Calculated properties

Ba3(VO)2(PO4)4 (P-1, triclinic), Si substituting for vanadium (Si(V))
functional: r2SCAN with HSE06 band edges
(+1/0) CTL above the VBM: 0.97 eV

Y3Mg3Au2Al (P-62m, hexagonal), Mössbauer hyperfine parameters of 197Au
functional: r²SCAN
QS(Au): 1.97 mm/s
Vzz(Au): 18.6 ×10²¹ V/m²
gold electric field gradient (EFG) asymmetry parameter: 0.00

monoclinic lanthanum vanadite
functional: r2SCAN+U
net magnetic moment μ: 0.00 μB per atom

Co4MnS8 (C2/m, monoclinic)
functional: r²SCAN
Curie temperature: 157 K
T_MFA: 184 K
paramagnetic Curie–Weiss temperature: 184 K
magnon energy bandwidth: 47 meV
quadratic spin-wave dispersion coefficient: 300 meV Å²
Aex: 2.0 pJ/m

EuC2 (europium dicarbide) (C2/c, monoclinic)
functional: r2SCAN+U
paramagnetic Curie–Weiss temperature: 34 K
experimental value: EuC2 (phase not stated): Curie-Weiss temperature = 14 K

Ni2Rh4IrPt (P4/mmm), 193Ir Mössbauer spectrum
functional: r²SCAN
QS(Ir): -0.71 mm/s
Vzz(Ir): -4.63 ×10²¹ V/m²
iridium electric field gradient (EFG) asymmetry parameter: 0.00

wurtz-stannite Cu2CdSiS4, r2SCAN-optimized structure
functional: G₀W₀@PBE
calculated minimum direct band gap: 2.30 eV
experimental value: band gap = 2.52 eV (powder, UV/Vis/NIR diffuse reflectance)

tetragonal niobium arsenide (001) deposited on rhombohedral Ba3W2O9(11-20)
functional: r2SCAN+rVV10 with HSE06 band edges
remark: this method failed a lab check: a barrier's change between two metals on one substrate
φBn: 3.46 eV
φBp: 1.46 eV

La5Zn (P4/mmm, tetragonal)
functional: r²SCAN
Vzz(Zn): -0.70 ×10²¹ V/m²
magnitude of the Zn quadrupole coupling constant: 2.07 MHz
highest nuclear quadrupole resonance frequency of zinc: 0.620 MHz

HfO2 glass, Cr substituting for Hf (CrHf), avg. over sites
functional: HSE
remark: this method failed its lab check; a learned potential made the glass
(+2/0) CTL above the VBM: 1.42 eV
(+2/0) CTL below the CBM: 4.19 eV

lead iodide/molybdenum trioxide bilayer
functional: r2SCAN+rVV10 with HSE06 band edges
remark: unreliable, as it has next to no gap
ΔEc (PbI2 relative to MoO3): 1.883 eV

monoclinic lanthanum disilicate (001)/orthorhombic germanium selenide (100)
functional: r2SCAN+rVV10
work of separation: 0.31 J m-2